formula	symmetry	system	theory	remark	result	experiment
hexagonal Au1 Bi1 Ca1	P6₃mc, hexagonal	under biaxial strain of +3% in the (0001) plane	optB86b-vdW	-	computed Eg 0.00 eV	-
tetragonal Al5 Co1 Nb1 Ti3	P4mm, tetragonal	uniaxial strain ∥ [001]: -2%	GGA-PBEsol	-	D(E) averaged from about 0.2 eV below to about 0.2 eV above EF 0.759 states/eV per atom; energy relative to the unstrained structure 3.103 meV/atom; σ_uniaxial (tensile > 0) -2.915 GPa	-
cubic Nb (niobium)	Pm-3n, cubic	-	GFN1-xTB (tight binding)	-	average volume per atom 20.1 Å³/atom	Nb (Im-3m): volume 18.56 Å³/atom (diffraction)
rhombohedral Fe3 Ni1 S6	R-3, rhombohedral	-	PBEsol+SOC	-	total magnetic moment per atom 0.26 μ_B/atom	-
tetragonal C1 Ca2 Ir1 Zn1	P4/mmm, tetragonal	-	PET-OMat-S (machine-learned potential)	-	bulk modulus B 73 GPa	-
tetragonal Ag2 Bi2 O4 Se2 Zr1	I4/mmm, tetragonal	-	PET-OMAD-S (machine-learned potential)	-	average volume per atom 16.2 Å³/atom	-
tetragonal Ge1 In2 Zr5	I4/mmm, tetragonal	using the Zr₅In₂Sn cell parameters	r²SCAN	-	D(E) averaged from about 0.2 eV below to about 0.2 eV above EF 0.837 states/eV per atom	-
SeO2	C2/c	-	r2SCAN+D3(BJ)	-	me* 0.69 m₀	-
tetragonal In2 La2 Lu2 O1	I4/mmm, tetragonal	-	MACE-MPA-0 (machine-learned potential)	-	bulk modulus B 58 GPa	-
tetragonal Ge1 P1 Pt5	P4/mmm, tetragonal	using the Pt₅SnP cell parameters	r²SCAN	-	average distance from each atom to its closest neighbor 2.550 Å; mean Ge-site bond distance (CN = 12) 2.858 Å	-
Sc3CAs	Cmcm	-	r²SCAN	-	formation enthalpy -1.06 eV atom⁻¹	-
Pb2Cu2ZnO2S2	I4/mmm	-	MACE-MPA-0 (machine-learned potential)	-	lowest zone-centre optic mode frequency (negative when imaginary) -61.75 1/cm	-
B-type yttrium oxide	-	pressurized to 20 GPa	GGA-PBEsol	-	computed Eg 4.20 eV	Y2O3 (bixbyite, Ia-3) at ambient pressure: band gap 5.5 eV
trigonal Mg1 S4 Se4 Zn7	P3m1, trigonal	-	GGA-PBEsol	-	formation enthalpy -0.80 eV atom⁻¹	-
trigonal C4 Mo1 Si2 Ta1	P3m1, trigonal	ordering with P3m1 symmetry, 20% of pairs unlike	PET-MAD-S 1.6 (machine-learned potential)	-	average volume per atom 11.9 Å³/atom	-
monoclinic Bi1 In1 S2	C2/m, monoclinic	pressurized to 6 GPa	GGA-PBEsol	-	maximum first-shell bond length around sulfur 2.691 Å; volume change -10.51 %	-
trigonal Cu2 O4 Sc1 Y1	P-3m1, trigonal	-	mBJ	-	me* 1.19 m₀	-
hexagonal BBr₃ (boron tribromide)	P6₃/m, hexagonal	pressurized to 8 GPa	PET-OMat-S+D3(BJ) (machine-learned potential)	-	average volume per atom 21.4 Å³/atom	-
rhombohedral Ge6 Si1 Sn7	R3m, rhombohedral	-	PET-MAD-S 1.6 (machine-learned potential)	-	average volume per atom 28.8 Å³/atom	-
AgCu5	P-3m1	-	EAM (force field)	-	bulk modulus B 116 GPa	-
rhombohedral Ca1 Ni1 Si2	R-3m, rhombohedral	-	GGA-PBEsol	-	average volume per atom 17.0 Å³/atom	-
Heusler UNi₂In	-	-	LDA	-	average volume per atom 15.8 Å³/atom	-
monoclinic Sr₂AlNbO₆ (strontium aluminum niobate)	C2/m, monoclinic	-	SOGGA	-	formation enthalpy -3.08 eV atom⁻¹	-
trigonal Nb2 O9 Pb3 Zr1	P-3m1, trigonal	-	GAM	-	computed Eg 0.00 eV	-
C12H10Cl2CdN2O4	P-1	-	mBJ	-	me* 6.33 m₀	-
Fe2Pd5	Immm	-	EAM (force field)	without LO-TO splitting	highest optical phonon frequency at Γ 229 1/cm	-
hexagonal As1 Hf1 Pd1	P-62m, hexagonal	-	GGA-PBEsol	-	D(E) averaged from about 0.2 eV below to about 0.2 eV above EF 0.587 states/eV per atom	-
TaNi4	R-3m	-	PET-OMat-S (machine-learned potential)	-	average volume per atom 12.6 Å³/atom	-
trigonal Cl6 K1 Sc2	P-31m, trigonal	using the KSc₂Br₆ cell parameters	LDA	-	D(E) averaged from about 0.2 eV below to about 0.2 eV above EF 1.320 states/eV per atom	-
trigonal Co2 Ir1 Si5 Ti1	P3m1, trigonal	-	HSE	-	D(E) averaged from about 0.2 eV below to about 0.2 eV above EF 0.339 states/eV per atom	-
orthorhombic Ba2 Bi1 Li2 Sb1	Imma, orthorhombic	under biaxial strain of -2% in the (001) plane	GW (G0W0@r2SCAN)	-	computed minimum vertical band gap 0.680 eV	-
tetragonal FeNb₂O₆ (iron(II) niobate)	P4₂/mnm, tetragonal	-	r²SCAN	doubtful: the gap is so narrow that the bands may be inverted	hole effective mass (harmonic mean over directions) 2.510 m₀	-